DFT results

orthorhombic Ca2MnO3 (Immm, orthorhombic) was studied in PBEsol+U, where its total magnetic moment per atom equals 0.60 μB/atom.
Within DFT-PBEsol, Ba2CoSbO6 (Fm-3m) (remark: not the ground state) is found to have a total magnetic moment per atom of 0.39 μB/atom.
Within HSE06+D3(BJ), trigonal WVSe3Te (P3m1, trigonal) (on the lattice of WMoSe3Te) is found to have a total magnetic moment per atom of 0.18 μB/atom.
Within r2SCAN+rVV10, tetragonal PdNi2Tl (P4/mmm, tetragonal) is found to have a total magnetic moment per atom of 0.22 μB/atom.
Within r2SCAN+rVV10, trigonal CaInVF6 (P312, trigonal) (-2.25% uniaxial strain along [0001]) is found to have a total magnetic moment per atom of 0.22 μB/atom.
As measured, Mn2CoIn (F-43m) has a saturation moment per atom of 0.475 μB (polycrystal, 5 K, SQUID). cubic Mn2CoIn (F-43m, cubic) was studied in mBEEF (remark: not the ground state), where its total magnetic moment per atom equals 2.15 μB/atom.
TaMo2CrO6 (R3) was studied in PBEsol+SOC (remark: doubtful), where its total magnetic moment per atom equals 0.08 μB/atom.
Within AM05, tetragonal Lu4NbV3Si4 (I-42m, tetragonal) is found to have a total magnetic moment per atom of 0.00 μB/atom.
Within DFT-PBEsol, cubic Ba2RuZnO6 (Fm-3m, cubic) (+2% uniaxial strain along [111], other dimensions held) (remark: not the ground state) is found to have a total magnetic moment per atom of 0.20 μB/atom.
Within hybrid DFT (HSE06), CrAu3 (Pm-3m) (on the lattice of CrIr3) is found to have a total magnetic moment per atom of 1.19 μB/atom.
rhombohedral NiSnF6 (R-3, rhombohedral) was studied in HSEsol, where its total magnetic moment per atom equals 0.25 μB/atom.
cubic VRhSb (F-43m, cubic) (at 5 GPa) was studied in DFT (LDA), where its total magnetic moment per atom equals 0.33 μB/atom.
Within DFT-PBEsol, tetragonal RhNi2Ag3 (P4/mmm, tetragonal) is found to have a total magnetic moment per atom of 0.21 μB/atom.
Within DFT-PBEsol, rhombohedral NaGdSe2 (R-3m, rhombohedral) is found to have a total magnetic moment per atom of 1.75 μB/atom.
tetragonal Ir4Co (I4/m, tetragonal) was studied in DFT-PBEsol, where its total magnetic moment per atom equals 0.29 μB/atom.
Within HISS, trigonal ZrVBr6 (P-31m, trigonal) (at 4.5 GPa) is found to have a total magnetic moment per atom of 0.00 μB/atom.
monoclinic Mn2Fe2PdCo (P2/m, monoclinic) was studied in DFT (r2SCAN), where its total magnetic moment per atom equals 2.58 μB/atom.
SrMoF6 (P312) (+0.8% biaxial strain in the (11-20) plane) was studied in AM05, where its total magnetic moment per atom equals 0.25 μB/atom.
Within hybrid DFT (HSE06), tetragonal PdNi2Ga (P4/mmm, tetragonal) (remark: doubtful: it relaxed to a cell whose proportions differ from the given one's by over 8%) is found to have a total magnetic moment per atom of 0.34 μB/atom.
brannerite-type copper metavanadate (C2/m, monoclinic) was studied in PBEsol+SOC, where its total magnetic moment per atom equals 0.11 μB/atom.
Within SCAN+rVV10, tetragonal MnCoSe2 (P-4m2, tetragonal) is found to have a total magnetic moment per atom of 1.81 μB/atom.
Within SCAN, τ-manganese aluminum (P4/mmm, tetragonal) (-0.8% biaxial strain in the (110) plane) is found to have a total magnetic moment per atom of 1.33 μB/atom.
Sc2ZrTiIn2 (P-3m1) was studied in DFT-PBEsol, where its total magnetic moment per atom equals 0.35 μB/atom.
Cr2InGaO8 (Imm2) was studied in HISS, where its total magnetic moment per atom equals 0.17 μB/atom.
trigonal MnTeF (P3m1, trigonal) (on the lattice of MnSeF) was studied in r2SCAN+rVV10, where its total magnetic moment per atom equals 1.47 μB/atom.
Within r2SCAN-L, Ag2FeBr4 (Cmmm) is found to have a total magnetic moment per atom of 0.57 μB/atom.
orthorhombic WRuCoNi (Pmmm, orthorhombic) was studied in r2SCAN+rVV10, where its total magnetic moment per atom equals 0.27 μB/atom.
Within rev-vdW-DF2, monoclinic ZrV2S2Se4 (C2, monoclinic) is found to have a total magnetic moment per atom of 0.24 μB/atom.
cubic In2MnZnF6 (Fm-3m, cubic) was studied in DFT (r2SCAN), where its total magnetic moment per atom equals 0.50 μB/atom.
orthorhombic RhNiAg4 (Pmmm, orthorhombic) (on the lattice of RhPdAg4) was studied in DFT-PBEsol, where its total magnetic moment per atom equals 0.10 μB/atom.
tetragonal Na2MnSnS4 (I-4, tetragonal) (+2% biaxial strain in the (001) plane) was studied in r2SCAN+rVV10 (remark: doubtful: it relaxed to a cell whose proportions differ from the given one's by over 8%), where its total magnetic moment per atom equals 0.00 μB/atom.
Within WC, MnRhPtZn (F-43m) is found to have a total magnetic moment per atom of 1.05 μB/atom.